formula & space group & method & result & observed \\
\hline
monoclinic GeTa$_2$Te$_6$ & C2/c & r²SCAN+rVV10 & volume 32.5 Å3/atom & - \\
trigonal Lu$_3$Cu$_2$FeO$_7$ & P3m1 & r²SCAN+U & bulk elastic modulus 152 GPa & - \\
K4Mg2OsTaO6F6 & P3m1 & r²SCAN+rVV10 & bulk elastic modulus 86 GPa & - \\
BaPd3Si5 & Pmmn & r2SCAN meta-GGA & heat of formation -0.43 eV atom⁻¹ & - \\
hexagonal HfNbMn$_3$Ga(0001) slab & P6$_3$mc & r2SCAN meta-GGA & surface energy 2.02 J m⁻² & - \\
trigonal K$_3$(TeO$_3$)I & P3 & r2SCAN meta-GGA & magnetization M 0.00 μB per atom & - \\
monoclinic FeO & P2$_1$/c & r2SCAN meta-GGA & maximum local magnetic moment 3.34 Bohr magnetons; magnetisation μ$_{0M}$ 0.00 T; min(E$_{non}$-FM) − E$_{FM}$ -30 meV per magnetic atom & FeO (Fm-3m): ordered moment 4.03 μB (for Fe, for the composition Fe₀.₉₉O, at 8 K, by neutron diffraction, on a powder) \\
cubic Sr$_3$SnO$_4$ & I-43m & r2SCAN meta-GGA & heat of formation -2.59 eV atom⁻¹ & - \\